Calculated properties

Compound  Space group  System  Method  Volume [Å³/atom]  observed
KNi2Se2  I4/mmm  -  DFT-LDA  18.3  volume = 20.49 Å³/atom (300 K, diffraction)
tetragonal BaNiSn₃  I4mm  -  r2SCAN+SOC  25.6  -
tetragonal GaAlN₂  P4/nmm  under 5 GPa  MACE-MPA-0 (machine-learned potential)  8.8  -
orthorhombic BaZnO₂  Cmcm  -  r2SCAN meta-GGA  15.5  BaZnO2 (P3121): volume = 17.00 Å³/atom (diffraction)
orthorhombic K₃NaCl₄  Cmmm  -  MACE-MPA-0 (machine-learned potential)  30.4  -
tetragonal ZnBeSe₂  I-42d  -  r2SCAN+D3(BJ)  19.4  -
cubic LiNbPtZn  F-43m  -  DFT (PBEsol)  14.2  -
PbCoCu2O4  P4/mmm  -  CHGNet 0.3.0 (machine-learned potential)  13.8  -
tetragonal Y₂LuAlO  P4/mmm  under 15 GPa  optB86b-vdW  17.8  -
cubic MgHfRuRh  F-43m  -  DFT (PBEsol)  15.6  -
orthorhombic SnSe  Cmc2₁  -  r2SCAN+rVV10  27.2  SnSe (Fm-3m): volume = 27.27 Å³/atom (diffraction)
tetragonal SrCaTe₂  P4/mmm  -  PET-MAD-S 1.6+D3(BJ) (machine-learned potential)  34.4  -
Mn3Ga  Fm-3m  -  HSE06 hybrid DFT  16.0  -
orthorhombic VPt₂  Cmcm  -  r2SCAN meta-GGA  14.5  VPt2 (Immm): volume = 14.39 Å³/atom (diffraction)
monoclinic Sc₃Se₂S₂  C2/m  -  r2SCAN meta-GGA  21.3  -
orthorhombic Mo₃Cr  Immm  (001) plane strained biaxially by +2%  DFT (PBEsol)  14.7  -